First-principles data

Ag in Fm-3m, (331) surface by r²SCAN → vacuum work function 4.1 eV; vs expt.: Ag (fcc, Fm-3m): work function 4.26 eV
Fe3Ni(103) slab in P4/mmm by r²SCAN → vacuum work function 4.4 eV
Si in Ia-3, (211) surface by r²SCAN → vacuum work function 4.8 eV; vs expt.: Si (diamond, Fd-3m): work function 4.85 eV (photoelectric effect and contact potential difference)
Sc5SiTe5(001) slab in C2/m by r2SCAN+rVV10 → vacuum work function 4.6 eV
Sc2H2S in P-3m1, (01-11) surface by r²SCAN → vacuum work function 2.9 eV
MgTi4O3(0001) slab in R-3m by r²SCAN → vacuum work function 4.3 eV
Hf2Mo3Si(21-30) slab in P6_3/mmc by r²SCAN → vacuum work function 3.8 eV
HoScGa(210) slab in Pnma by r²SCAN → vacuum work function 3.8 eV
ScVCoB6(016) slab in P2/m, spin polarization neglected by r²SCAN → vacuum work function 4.5 eV
ThMnB4(041) slab in Pbam by r²SCAN → vacuum work function 3.5 eV
MnAlSi(100) slab in P4/nmm by r²SCAN → vacuum work function 4.7 eV
LiNiGa(01-12) slab in P-3m1, spin polarization neglected by r²SCAN → vacuum work function 3.9 eV
YbCo2Al9 in P6/mmm, (20-21) surface, no spin by r²SCAN → vacuum work function 4.3 eV
AuCd-type MoIr(100) slab by r²SCAN → vacuum work function 4.8 eV
FeNiB2(110) slab in P2_1/m by r²SCAN → vacuum work function 5.3 eV
Nb3CN(013) slab in Fddd by r²SCAN → vacuum work function 3.6 eV
K2F(0001) slab in P-3m1 by r²SCAN → vacuum work function 3.1 eV
YHf3S6(131) slab in C2/m by r2SCAN+rVV10 → vacuum work function 3.7 eV
SrCaTi2Pd4Sb4(100) slab in I-4 by r²SCAN → vacuum work function 3.3 eV
Nb2BSe(0001) slab in P6_3/mmc by GGA-PBEsol → vacuum work function 4.9 eV
Sn4Bi(11-26) slab in R-3m by r²SCAN → vacuum work function 4.3 eV
Zr3Ru2CuIn3(30-31) slab in P-62m by r²SCAN → vacuum work function 4.0 eV
PtCu3Be4(116) slab in I4/mmm by r²SCAN → vacuum work function 4.8 eV
δ′-niobium nitride(20-23) slab in P6_3/mmc by r²SCAN → vacuum work function 3.5 eV; vs expt.: NbN (phase not stated): work function 3.92 eV